Q: What does r2SCAN+rVV10 give for AuCsF₃ (space group I4/mcm)?
A: The mean atomic volume is 19.1 Å³ per atom.

Q: What does DFT (r2SCAN) give for barium zinc tungstate (Ba₂ZnWO₆) (space group P6₃mc)?
A: The mean atomic volume is 14.0 Å³ per atom.
Measurements on Ba2ZnWO6 (Fm-3m) find a volume of 13.37 Å³/atom (diffraction).

Q: What does r2SCAN+rVV10 give for Sr2CuO2Br2 (space group I4/mmm)?
A: The mean atomic volume is 19.4 Å³ per atom.
As measured, Sr2CuO2Br2 (I4/mmm) has a volume of 19.50 Å³/atom (diffraction).

Task: estimate the DFT (PBE) result for Pt2PdSi (space group Pnma).
Answer: mean atomic volume 15.0 Å³ per atom

Task: estimate the DFT (r2SCAN) result for FeCuKSe₂ (space group P2₁/c).
Answer: mean atomic volume 21.9 Å³ per atom

Q: What does r2SCAN+rVV10 give for Mn(CN)2 (space group P-43m)?
A: The mean atomic volume is 22.2 Å³ per atom.

Task: estimate the DFT (PBE) result for manganic oxide (Mn₂O₃) (space group R3̄).
Answer: mean atomic volume 10.1 Å³ per atom
When Mn2O3 (Ia-3) is measured, the volume is 10.45 Å³/atom (diffraction).

Q: What does DFT (r2SCAN) give for YLiK₂Sb₂ (space group P4̄m2)?
A: The mean atomic volume is 34.3 Å³ per atom.

Task: estimate the DFT (PBE) result for FeCsO₂ (space group P4₁2₁2).
Answer: mean atomic volume 18.9 Å³ per atom

Task: estimate the DFT (r2SCAN) result for MgGd₃ (space group I4/mmm).
Answer: mean atomic volume 31.5 Å³ per atom

Task: estimate the DFT (r2SCAN) result for Re2BeSi3 (space group C222).
Answer: mean atomic volume 12.3 Å³ per atom

Q: What does DFT (r2SCAN) give for ReNbTe (space group F4̄3m)?
A: The mean atomic volume is 20.2 Å³ per atom.

Task: estimate the DFT (r2SCAN) result for V₄Cu₂O₁₁ (space group P1̄).
Answer: mean atomic volume 12.3 Å³ per atom

Q: What does rev-vdW-DF2 give for thallium monobromide (TlBr) (space group I4₁md)?
A: The mean atomic volume is 35.9 Å³ per atom.
As measured, TlBr (Pm-3m) has a volume of 31.52 Å³/atom (diffraction).

Task: estimate the r2SCAN+D4 result for PtTeCl (space group P1̄).
Answer: mean atomic volume 26.0 Å³ per atom

Task: estimate the DFT (r2SCAN) result for alpha-manganese(III) oxide hydroxide.
Answer: mean atomic volume 8.8 Å³ per atom
Measurements on it find a volume of 8.72 Å³/atom (diffraction).

Task: estimate the DFT (r2SCAN) result for CsHgCl (space group P63/mmc).
Answer: mean atomic volume 36.9 Å³ per atom

Task: estimate the r2SCAN+rVV10 result for Cd(OH)Cl·2H₂O (space group Cm).
Answer: mean atomic volume 10.6 Å³ per atom

Task: estimate the DFT (r2SCAN) result for HfRb₂O₃ (space group C2/m).
Answer: mean atomic volume 16.8 Å³ per atom

Q: What does r2SCAN+rVV10 give for Hf₂Br₆Cl (space group C2/m)?
A: The mean atomic volume is 29.9 Å³ per atom.

Task: estimate the DFT (r2SCAN) result for Pd₂Sb (space group Pnma).
Answer: mean atomic volume 17.5 Å³ per atom

Q: What does r2SCAN+D4 give for Hg3Te2Br2 (space group I213)?
A: The mean atomic volume is 32.0 Å³ per atom.
Experimentally, Hg3Te2Br2 (I213) has a volume of 31.01 Å³/atom (diffraction).

Q: What does DFT (PBE) give for GdBaAgTe₃ (space group Cmcm)?
A: The mean atomic volume is 33.3 Å³ per atom.

Task: estimate the DFT (r2SCAN) result for MnMg₂P₂ (space group Fdd2).
Answer: mean atomic volume 20.9 Å³ per atom